Computed values

| formula | symmetry | system | observed | method | remark | result |
|---|---|---|---|---|---|---|
| Al2H8Mg | - | Cd replacing Al in a sheet, 1/8 substitution | - | DFT-PBEsol | - | theoretical widest gap near the Fermi level 2.640 eV; theoretical gap between filled and empty levels 1.465 eV |
| tetragonal O3PbZr | P4mm | - | O3PbZr (Pbam): density = 8.3 g/cm³ | DFT-PBEsol | - | lattice constant a 4.118 Å; lattice constant c 4.253 Å; density 7.977 g/cm³; mean distance to the nearest neighbour 2.134 Å; mean distance from Zr to its 5 nearest neighbours 2.063 Å |
| orthorhombic Mo2Ta2W | Fmmm | - | - | PET-OMAD-S (machine-learned potential) | - | volume 16 Å³ per atom |
| hexagonal Si3Ti2Zr3 | P6_3/mcm | Nb replacing Zr, 1/12 substitution | - | DFT-PBE | - | density of states within about 0.4 eV of the Fermi level 0.636 states/eV per atom |
| orthorhombic BiKPb | Imma | - | - | DFT-PBEsol | doubtful: the k-mesh, or the interpolation on it, may be too coarse | density of states within about 0.4 eV of the Fermi level 0.410 states/eV per atom |
| monoclinic AlN6Sc5 | P2/m | Cd replacing Sc (site 2 of 3), 1/10 substitution | - | DFT-PBEsol | - | lattice constant a 5.444 Å; lattice constant b 3.126 Å; lattice constant c 7.688 Å; mean distance from the doped site to its 6 nearest neighbours 2.362 Å; change in volume per atom 1.421 % |
| As2Te3 | - | isolated sheet | - | optB86b-vdW | - | ionization potential 4.9 eV |
| orthorhombic CuInSe2 (100) | Pmn2_1 | 8.3 Å thick film | CuInSe2 (chalcopyrite, I-42d): electron affinity = 4.26 eV | DFT-HSE06 | - | electron affinity 4.4 eV |
| rutile-type O2Ru | - | - | volume = 10.45 Å³/atom (diffraction) | SevenNet-0 (machine-learned potential) | - | volume 11 Å³ per atom |
| tetragonal BiIn | P4/nmm | - | - | DFT-PBE | doubtful | density of states within about 0.2 eV of the Fermi level 0.277 states/eV per atom |
| KMgAs | P4/nmm | - | - | DFT (LDA) | - | volume 25 Å³ per atom |
| KLaTi2O6 | I-42m | (100) surface, 10.9 Å film | - | DFT (LDA) | - | ionization potential 6.5 eV |
| monoclinic Bi2Sb2SeTe5 | Pm | isolated sheet, 2-layer | - | HSE06@PBE | - | theoretical band gap 0.7 eV |
| NbFeSb | F-43m | Pb substituting for Sb, 1 in 8 | - | DFT-r2SCAN | - | lattice constant a 5.939 Å; mean distance from the doped site to its 4 nearest neighbours 2.622 Å; change in volume per atom 0.768 % |
| PdSeS | P213 | - | - | SevenNet-0 (machine-learned potential) | - | formation energy -0.2 eV per atom |
| TiTaAl4 | Amm2 | (010) surface, 7.8 Å film | - | DFT-PBEsol | - | mean distance to the nearest neighbour 2.732 Å; distance between the film's outermost nuclei 6.167 Å; shortest distance between two atoms 2.673 Å |
| orthorhombic O3PdSr2 | Immm | neutral Sr self-interstitial, 30 atoms/cell | - | DFT-r2SCAN | - | largest shift of a host atom 0.603 Å |
| orthorhombic Pd5PtSi3 (010) | Amm2 | 5.6 Å thick film | - | MACE-MPA-0 (machine-learned potential) | - | surface energy 1.4 J/m² |
| cubic Cd13K | Fm-3c | Al replacing Cd (12-fold site), 1/26 substitution | - | RPBE | doubtful: the k-mesh, or the interpolation on it, may be too coarse | density of states within about 0.4 eV of the Fermi level 0.201 states/eV per atom |
| antifluorite GeMg2 | - | neutral Ge-on-Mg antisite defect, 24 atoms/cell | - | DFT-r2SCAN | - | theoretical gap between filled and empty levels 0.000 eV |
| orthorhombic CrSi2Ti | Imm2 | - | - | DFT-PBE | - | density of states within about 0.2 eV of the Fermi level 0.528 states/eV per atom; mean Fermi velocity 3.321 10⁵ m/s |
| trigonal SSe2Zn3 (11-20) | P3m1 | 4.0 Å thick film | - | HSE06@PBE | - | electron affinity 3.1 eV |
| VNbSe2S2 | P3m1 | As substituting for Se (next to 3 Nb), 1 in 8 | - | rev-vdW-DF2 | - | substitution energy 1.1 eV |
| monoclinic AlAs3Ga5N3 | Pm | - | - | DFT-PBE | - | theoretical band gap 0.0 eV |
| rutile GeO2 (001) | P4_2/mnm | 5.8 Å thick film | - | PBEsol+D3(BJ) | doubtful: it includes the strain energy of another functional's geometry | surface energy 1.7 J/m² |
| GeNi | - | (100)-oriented film, ~8 Å thick, outermost Ge replaced by Al | - | DFT-PBEsol | - | mean distance to the nearest neighbour 2.338 Å; height between the outermost atoms 6.952 Å; distance from a replaced site to the nearest atom of the rest of the film 2.355 Å |
| tetragonal GeHfNi | I-4m2 | neutral Ni-on-Hf antisite defect, 24-atom supercell, +2% in-plane biaxial strain, (001)-oriented in the ordered crystal's frame | - | DFT-PBEsol | doubtful: the moment doesn't fit the electron count, so bands are partly filled on this k-mesh | net spin moment of the cell 1.414 μB; largest spin moment on one atom 0.651 μB |
| orthorhombic MgSiN2 | Pna21 | (010) surface, 6.5 Å film | bulk MgSiN2 (wurtzite-type superstructure, orthorhombic, Pna21): band gap = 5.6 eV (powder, X-ray absorption and emission spectroscopy) | DFT-HSE06 | - | theoretical band gap 3.9 eV |
| tetragonal NbP (110) | I4_1md | 7.1 Å thick film | - | DFT-PBE | - | surface energy 2.2 J/m² |
| trigonal CCrMoN | P3m1 | - | - | MACE-MPA-0 (machine-learned potential) | - | elastic constant C44 148.9 GPa; Poisson's ratio (Hill average) 0.315; longitudinal speed of sound in a polycrystal 8.330 km/s; transverse speed of sound in a polycrystal 4.325 km/s; elastic Debye temperature 686.8 K |
| thortveitite-type Mn2O7P2 | C2/m | - | - | DFT-r2SCAN | not the ground state | largest spin moment on one atom 4.197 μB |
| monoclinic BrCl2CsGe | Cm | - | - | SCAN | doubtful: it includes the strain energy of another functional's geometry | formation energy -1.5 eV per atom |